Au₂BaSn₂ (P4/nmm) | r2SCAN | width of the photon-energy interval showing hyperbolic behaviour: 0.00 eV | C*: 3 | color coordinate L*: 77 | a* (+ red, − green): 3 | color coordinate b*: 2 | lowest principal plasma energy: 3.62 eV
ZrOF₂·3H₂O (Cmcm) | r2SCAN+rVV10 | cell volume per atom: 9.2 Å³/atom
F₂K₃ (P-3m1) | r2SCAN+rVV10 | crystal density: 1.99 g cm⁻³ | energy above the lowest-energy combination of other phases: 66 meV/atom | cohesive energy of the solid: 3.22 eV/atom | electronic density of states at the Fermi level N(EF): 0.13 per eV per atom
CaGaSnN3 (R3m) | r2SCAN | formation enthalpy: -0.57 eV/atom
Al₃LaPd (I4mm) | PBEsol | electron-phonon resistivity at 300 K: 26.0 μΩ-cm
Ba2Al2GeSi (P-6m2) | r2SCAN | formation enthalpy: -0.52 eV/atom
AsIrSe (Pmn2₁) | PBE with spin-orbit coupling | spin-splitting energy at the top of the valence band at the PBE level: 7 meV | PBE spin splitting at the conduction band minimum: 158 meV | uniaxial fraction of the spin texture at the conduction band minimum in PBE: 100 % | valley splitting at the valence band maximum calculated with PBE: 0.000 meV
SrSiN2 (P21/c) | r2SCAN | clamped-ion dielectric permittivity ε(∞): 4.43 | wavenumber of the softest optical phonon: 91 1/cm | maximum phonon frequency ω_max at Γ (with NAC): 1087 1/cm | Pekar factor 1/ε∞ − 1/ε_0: 0.157
FeGe (C2/m) | r2SCAN | maximum magnetic moment on an individual atom: 2.55 Bohr magnetons | magnetisation μ0M: 0.93 T | spin polarization ratio at the Fermi energy (absolute value): 23 % | energy gain of the FM state over the most stable alternative spin configuration: 29 meV per magnetic atom [measured: ordered moment 1.85 μB (monoclinic (CoGe type), for Fe, 20 K, 4i site); FeGe (cubic B20, P213): saturation moment per atom 0.5 μB]
zinc selenate (ZnSeO₄) (Pnma) | HSE06 | computed minimum direct band gap: 4.55 eV
Bi₂Li (P4/mmm) | r2SCAN+rVV10 | magnetic moment per atom: 0.00 μB per atom
Sr2PdSiC6 (P-6m2) | r2SCAN | flat-surface solar absorptance: 42 % | plasmonic quality factor −ε1/ε2 at 800 nm: 1.15 | reflectance at 800 nm: 65 % | daylight transmittance at a film thickness of 10 nm: 64 % | reflectance difference between polarizations at 800 nm: 52 points
Nb3GeC (Cmcm) | r2SCAN, for the best-conducting or the mean polarisation (remark: above a zero of ε1 at 0.79 eV that is too damped to count) | energy of the lowest-lying plasmon mode for the most conducting or the mean polarization: 20.58 eV
SrSb3 (Pm-3m) | r2SCAN+rVV10 | flat-surface solar absorptance: 19 % | plasmonic quality factor −ε1/ε2 at 532 nm: 1.59 | reflectance at 532 nm: 79 % | daylight transmittance at a film thickness of 10 nm: 25 % | reflectance difference between polarizations at 532 nm: 0 points
KNbSe₂ (P6₃mc) | r2SCAN+rVV10 | formation enthalpy: -1.20 eV/atom
HO₃RbSe (P-1) | HSE06 with spin-orbit coupling | valence-band-edge valley splitting calculated with HSE06: 0.000 meV
CaCl₆Pb₂ (Immm) | r2SCAN+rVV10 | wavenumber of the softest optical phonon: 37 1/cm | frequency of the highest phonon mode: 238 1/cm
AlH₃La₂Si (Amm2) | r2SCAN | magnetic moment per atom: 0.00 μB per atom
CaPd₂Sn (Fm-3m), wavelength: 633, thickness: 10 | PBE, from the optical spectrum | Drude plasma frequency: 6.17 eV
Cl₂I₃K (C2) | r2SCAN+rVV10 (remark: without LO-TO splitting) | top zone-centre optical mode: 247 1/cm
ordered Ga₀.₅Al₀.₅N (P-4m2) | HSE06 | computed energy gap: 4.07 eV
Ac2GeI2 (R-3m) | r2SCAN+D4 | formation enthalpy: -1.44 eV/atom
alpha-NaFeO2-type potassium bismuth sulfide | r2SCAN+rVV10 | magnetic moment per atom: 0.00 μB per atom
BI₄Na (Cmcm) | r2SCAN+rVV10 | formation enthalpy: -0.47 eV/atom